With MACE-MPA-0+D3(BJ) (machine-learned potential), we obtain for Bi2S2Te [No. 8] a V/N of 28 Å^3/atom.
With DFT (r2SCAN), we obtain for LaYC4 [No. 129] a V/N of 16 Å^3/atom.
With DFT (r2SCAN), we obtain for Mg2Cd2Te3Se [No. 5] a V/N of 33 Å^3/atom.
With DFT (PBEsol), we obtain for Ca6Cu6AsP3Sb2 [P-6] a V/N of 18 Å^3/atom.
With SevenNet-0 (machine-learned potential), we obtain for Fe2Mo [No. 194] a V/N of 12 Å^3/atom.
Calculations on SrSn5 [Immm] with DFT (PBEsol) yield a V/N of 28 Å^3/atom.
In experiments on PbZrO3 (Pbam), the volume is 14.25 Å³/atom (300 K, diffraction). With r²SCAN+rVV10, we obtain for PbZrO3 [P21/c] a V/N of 15 Å^3/atom.
Calculations on TiNbAu8 [P4/m] with SevenNet-l3i5 (machine-learned potential) yield a V/N of 18 Å^3/atom.